Calculated properties

SbBN2 in #164 | LDA (remark: without LO-TO splitting) | maximum zone-center phonon frequency (no LO-TO splitting): 747 cm^-1
Ge2Ga2Te5 in #164 | LDA | heat of formation: -0.13 eV per atom
NaP in #123 | GGA-PBE (remark: without LO-TO splitting) | maximum zone-center phonon frequency (no LO-TO splitting): 272 cm^-1
purple plague (AuAl2) in #225 | r²SCAN | elastic tensor component C44: 57.89 GPa | Voigt-Reuss-Hill Poisson ratio ν_VRH: 0.330 | longitudinal wave speed c_L in a polycrystal: 4.837 km/s | shear sound speed (polycrystalline): 2.435 km/s | θ_D from elastic constants: 309.8 K [experiment: Debye temperature 297 K (CaF2 type, calorimetric, from 1.4-4.2 K heat capacity, low-temperature calorimetry)]
ZrFe6Si6 in #191 | GGA-PBE (remark: not the ground state) | average DOS within approximately ±0.4 eV of the Fermi level: 0.834 states/eV per atom | spin polarization P close to the Fermi level: -41.13 % | largest single-site spin moment (m_max): 1.288 Bohr magnetons
Y2ScInN4 in R3m, at 8 GPa | GGA-PBEsol | lattice parameter along the a axis: 3.308 Å | c lattice constant: 31.78 Å | ρ: 6.510 g/cc | ⟨d_NN⟩: 2.303 Å | shortest Y–neighbor distance in the first coordination shell: 2.339 Å | longest Y bond length in the first coordination shell: 2.381 Å
Cu2InGaO4 in #10, -1% uniaxial strain along [100] | LDA (remark: without LO-TO splitting) | maximum zone-center phonon frequency (no LO-TO splitting): 707 cm^-1
YPtBi in F-43m | GGA-PBEsol | lattice parameter along the a axis: 6.649 Å | ρ: 11.14 g/cc | ⟨d_NN⟩: 2.879 Å | shortest Y–neighbor distance in the first coordination shell: 2.879 Å | longest Y bond length in the first coordination shell: 2.879 Å [experiment: a = 6.65 Å (half-Heusler, powder X-ray diffraction)]
dhcp Al, started as P63/mmc | LDA | elastic tensor component C13: 61.89 GPa | elastic tensor component C33: 123.4 GPa | elastic tensor component C44: 26.87 GPa | Voigt-Reuss-Hill Poisson ratio ν_VRH: 0.338 | longitudinal wave speed c_L in a polycrystal: 6.633 km/s | shear sound speed (polycrystalline): 3.280 km/s [experiment: Al (Fm-3m): Poisson's ratio 0.33 (>99.5% pure), longitudinal speed of sound 6400 m/s (298 K), transverse speed of sound 3111 m/s (isotropic, derived from tabulated elastic moduli)]
InAlO3 in P63/mmc | PBE+D3(BJ) | calculated band gap: 2.31 eV
MnTe2 in #205 | LDA | average DOS within approximately ±0.4 eV of the Fermi level: 1.089 states/eV per atom | spin polarization P close to the Fermi level: -42.73 % | largest single-site spin moment (m_max): 2.651 Bohr magnetons [experiment: ordered moment 4.28 μB (for Mn, at 4 K)]
Ru4IrCu3Al6 in #38, +1% biaxial strain in the (001) plane | r²SCAN | average DOS within approximately ±0.4 eV of the Fermi level: 0.462 states/eV per atom | strain energy: 3.002 meV/atom | average in-plane stress (σ_xx + σ_yy)/2 (tensile > 0): 3.641 GPa
HgZnSTe in #160, at 4 GPa | r²SCAN | min. optical phonon freq. at Γ (imag. as negative): 27.17 cm^-1
ζ-Nb2O5, -1.5% uniaxial strain along [100] | GGA-PBE | calculated band gap: 2.60 eV [experiment: Nb2O5 (phase not stated): band gap 3.4 eV (n-type)]
zinc-blende BeO | PET-OMAD-S (machine-learned potential) | energy difference ΔE with respect to the wurtzite phase: 6.81 meV/atom
TiMoAl4 in #22 | EAM (force field) | cell volume per atom: 17.1 Å^3/atom
H2HgSiO4 in #6 | MACE-MPA-0 (machine-learned potential) | min. optical phonon freq. at Γ (imag. as negative): 76.27 cm^-1
ZnFeNiO4 in #74 | GGA-PBE | longest Ni bond length in the first coordination shell: 2.094 Å
wurtzite CdSe in P63mc, +2% uniaxial strain along [0001], other dimensions held | GGA-PBEsol | ⟨d_NN⟩: 2.645 Å | shortest Cd–neighbor distance in the first coordination shell: 2.645 Å | longest Cd bond length in the first coordination shell: 2.658 Å
Ta4VN5 in P-6m2 | PET-OMat-S (machine-learned potential) | elastic tensor component C44: 175.1 GPa | Voigt-Reuss-Hill Poisson ratio ν_VRH: 0.236 | longitudinal wave speed c_L in a polycrystal: 6.792 km/s | shear sound speed (polycrystalline): 3.991 km/s | θ_D from elastic constants: 600.8 K
V2PtNiSi2 in R3m | PET-OMat-S (machine-learned potential) | cell volume per atom: 15.0 Å^3/atom
NiPt in #187, +3.6% uniaxial strain along [0001] | GGA-PBEsol | calculated band gap: 0.00 eV [experiment: unstrained Pt0.5Ni0.5 (alloy, disordered fcc, Fm-3m): band gap 0 eV (a metal, no gap)]
LaAgO2 in #187, -4.5% biaxial strain in the (0001) plane | GGA-PBEsol | cell volume per atom: 16.6 Å^3/atom
PbZn3Se2Te2 in #8 | GGA-PBEsol | cell volume per atom: 27.7 Å^3/atom
LiBSe2 in P3m1, +3% biaxial strain in the (0001) plane, other dimensions held | MACE-MPA-0 (machine-learned potential) | min. optical phonon freq. at Γ (imag. as negative): 79.58 cm^-1
half-Heusler VFeSb, on the lattice of NbFeSb | r²SCAN (remark: doubtful) | ⟨d_NN⟩: 2.565 Å | mean bond length between the V site and its 4 nearest neighbours: 2.565 Å
LiZnAlF6 in #149 | PW91 | min. optical phonon freq. at Γ (imag. as negative): 138.7 cm^-1
AlGaN2 in P4/mmm, -0.5% uniaxial strain along [110] | PBE+D3(BJ) | cell volume per atom: 8.9 Å^3/atom
Co5Ga3Al2 in R-3m | GGA-PBE | cell volume per atom: 11.8 Å^3/atom
GeSi3C3Sn in #8, +1.5% biaxial strain in the (001) plane | PET-OMAD-S (machine-learned potential) | cell volume per atom: 14.2 Å^3/atom
SnSSe in #187 | rev-vdW-DF2 | cell volume per atom: 24.3 Å^3/atom
thortveitite-type In2Si2O7, +2.4% uniaxial strain along [100] | GGA-PBEsol | calculated band gap: 2.76 eV